Simulation summary

Within SCAN+rVV10, Al2BPAs2 (P3m1) is found to have a calculated bandgap energy of 0.7 eV.
Within r²SCAN, the rubidium calcium thorium oxide Rb2CaThO4 (P2/m) ((010) biaxial strain, ε = +3.6%) (remark: without LO-TO splitting) is found to have a highest phonon wavenumber at q = 0 (without LO–TO splitting) of 509 cm-1.
LaScAl2 intermetallic (P4/mmm) was studied in HSE06, where its lowest ω_opt(Γ) (< 0 if imaginary) equals 113.7 cm-1.
Within PET-OMAD-S+D3(BJ) (machine-learned potential), InGa4P3Sb2 (R3m) ((0001) biaxial strain, ε = +3%) is found to have a lowest ω_opt(Γ) (< 0 if imaginary) of 32.60 cm-1.
Within PBEsol, La2Al3Ga (Pmm2) is found to have a polarization-averaged intraband plasma energy of 3.533 eV and a directionally averaged resistivity–mean free path product of 18.93 10⁻¹⁶ Ω m².
the nickel gallium oxide NiGaO3 (P63/mmc) ((11-20) biaxial strain, ε = +1%) was studied in HSE06, where its maximum local spin moment equals 0.998 Bohr magnetons, its total energy per atom referenced to zero strain equals -51.84 meV/atom and its mean in-plane stress (negative in compression) equals -4.397 GPa.
Within r²SCAN, YInSc2Al2N6 (Cm) (sheared by +4.5% between the [001] and [010] axes) (remark: without LO-TO splitting) is found to have a highest phonon wavenumber at q = 0 (without LO–TO splitting) of 688 cm-1.
the magnesium scandium hafnium oxide MgSc2HfO6 (R3) was studied in r²SCAN, where its volume per atom equals 12 Å3/atom.
Within MACE-MPA-0 (machine-learned potential), the barium strontium tin oxide BaSr2SnO (P4/mmm) is found to have a formation energy from the elements of -1.5 eV per atom.
the tantalum niobium carbide Ta3NbC2 (Pm) was studied in r²SCAN, where its N(E) within ~0.2 eV of EF equals 0.244 states/eV per atom, its polarization-averaged intraband plasma energy equals 3.571 eV and its directionally averaged resistivity–mean free path product equals 23.39 10⁻¹⁶ Ω m².
Within optPBE-vdW, GeO (Imm2) is found to have a lowest ω_opt(Γ) (< 0 if imaginary) of 121.1 cm-1.
B19 WIr ((100) biaxial strain, ε = -0.75%) was studied in WC, where its N(E) within ~0.2 eV of EF equals 0.602 states/eV per atom and its average Fermi velocity equals 5.974 10⁵ m/s.
Within PET-OMat-S (machine-learned potential), Ru2CuAl3 intermetallic (P4/mmm) (remark: without LO-TO splitting) is found to have a highest phonon wavenumber at q = 0 (without LO–TO splitting) of 383 cm-1.
Within HSE06, Mo2Si3C5 (R3m) is found to have a volume per atom of 11 Å3/atom.
AuBiOTe (Cmme) (at 1.5 gigapascals) was studied in HSE06, where its calculated bandgap energy equals 0.5 eV.
Within r²SCAN, Ir2CoAl3 intermetallic (P4/mmm) (remark: without LO-TO splitting) is found to have a highest phonon wavenumber at q = 0 (without LO–TO splitting) of 439 cm-1.
Within PBEsol, the yttrium indium gallium selenide Y4In3GaSe2 (Pm) is found to have a lowest ω_opt(Γ) (< 0 if imaginary) of 50.06 cm-1.
Within HISS, Y2Ag2Se3S (Cm) (at 4 gigapascals) is found to have a calculated bandgap energy of 2.8 eV.
Within PET-OMat-S (machine-learned potential), Ca2RhPt3 intermetallic (R-3m) (sheared by +2.25% between the [1-100] and [0001] axes) (remark: without LO-TO splitting) is found to have a highest phonon wavenumber at q = 0 (without LO–TO splitting) of 231 cm-1.
the yttrium cobalt germanide Y2CoGe3 (Cm) was studied in LDA (remark: doubtful: it includes the strain energy of another functional's geometry), where its formation energy from the elements equals -0.7 eV per atom.
La2W4PbSiGe2C2 (I4mm) was studied in HSE06, where its formation energy from the elements equals -0.2 eV per atom.
Within PBEsol, AgMnCdAlO4 (I-4) is found to have a mixing enthalpy with respect to I-42m AgCd2AlO4 and I-42m AgMn2AlO4 of -14.42 meV/atom and a ν (Hill average) of 0.440.
CaN2Cl2 (C2/m) ((001) biaxial strain, ε = +0.8%) was studied in r2SCAN+rVV10, where its total energy per atom referenced to zero strain equals 0.404 meV/atom and its mean in-plane stress (negative in compression) equals 0.310 GPa.
Within PBEsol, Ga3B2P5 (Imm2) is found to have a lowest ω_opt(Γ) (< 0 if imaginary) of 90.58 cm-1.
Within N12, the zinc tin sulfide Zn2SnS4 (I-4) is found to have a hole effective mass mh* harmonically averaged over directions of 0.506 mₑ.
Within LDA, the potassium rhodium sulfide KRhS2 (P-3m1) is found to have a calculated lowest direct band-gap energy E_dir of 1.079 eV.
Sc2MnAuC (P4/mmm) was studied in HSE06 (remark: not the ground state), where its N(E) within ~0.2 eV of EF equals 0.309 states/eV per atom, its spin polarization P close to the Fermi level equals 20.50 %, its Voigt–Reuss–Hill shear modulus equals 76.32 GPa, its modulus of elasticity (Hill average) equals 187.3 GPa, its elastic stiffness c11 equals 243.5 GPa and its elastic stiffness c12 equals 43.24 GPa.
LiH2N (Cm) was studied in PET-OMAD-S (machine-learned potential), where its volume per atom equals 8 Å3/atom. Experimentally, LiH2N (I-4) has a volume of 8.13 Å³/atom (diffraction).
Within r2SCAN+D3(BJ), Bi2Se2ICl (Cm) is found to have a mean I–neighbor distance (3 nearest neighbors) of 3.238 Å and a mean Cl–neighbor distance (3 nearest neighbors) of 2.941 Å.
Within HSE06, K2BiF6 (P-3m1) is found to have a volume per atom of 17 Å3/atom.
Within DD-r2SCANH, cadmium carbodiimide (R-3m) is found to have a calculated bandgap energy of 4.4 eV.
Within HSE06+D3(BJ), TiWS2Se2 (P-3m1) (at 6 gigapascals) (remark: without LO-TO splitting) is found to have a highest phonon wavenumber at q = 0 (without LO–TO splitting) of 413 cm-1.